Computed values

crystal	symmetry	case	theory	remark	result	experimental value
hexagonal Ga2S3	-	-1% isotropic strain within the (0001) plane	MGGAC	-	calculated smallest direct gap 2.987 eV	unstrained Ga2S3 (Cc): band gap = 3.2 eV
In4GaN5	R3m	-	HSE06	-	calculated smallest direct gap 0.706 eV; hole mass (harmonic mean over directions) 0.194 m_e	Ga0.2In0.8N (alloy, P63mc): band gap = 0.98 eV (film, 10 K, photoluminescence)
In3Al2As2Sb3	Imm2	-	PBEsol	doubtful: the gap is so narrow that the bands may be crossed or inverted	calculated smallest direct gap 0.081 eV	-
BaCa3S4	P4/mmm	-	CAM-B3LYP+SOC	-	calculated smallest direct gap 6.020 eV; shear modulus (Hill average) 35.34 GPa; Young's modulus (Hill average) 86.93 GPa; elastic constant C11 97.72 GPa; elastic constant C12 39.50 GPa; elastic constant C13 23.10 GPa	-